Calculated properties

We ran DFT-PBE on Ga2AlAs2Sb (Cm) and found that its volume is 25.7 Å^3/atom.

When chalcopyrite MgSiAs2 (I-42d) is calculated with DFT-r2SCAN, the volume is 23.4 Å^3/atom.

When monoclinic Al3 Ga2 N6 Sc1 (Cm) is calculated with DFT-PBEsol, the volume is 11.4 Å^3/atom.

When tetragonal potassium hydrogen fluoride is calculated with PET-MAD-S 1.6 (machine-learned potential), the volume is 13.3 Å^3/atom. Experimentally, KHF2 (I4/mcm) has a volume of 13.68 Å³/atom (diffraction).

When monoclinic Cl2 F2 K3 Rb1 (Pm) is calculated with PBE+D3(BJ), the volume is 28.1 Å^3/atom.

When trigonal Cd1 Se2 Te1 Zn2 (P3m1) is calculated with DFT-PBE, the volume is 27.6 Å^3/atom.

When tetragonal As2 La1 Ni2 (I4/mmm) is calculated with DFT-PBEsol, the volume is 16.7 Å^3/atom.

We ran DFT-PBE on monoclinic Ga1 Sb3 Se1 Te5 (Pm) and found that its volume is 32.2 Å^3/atom.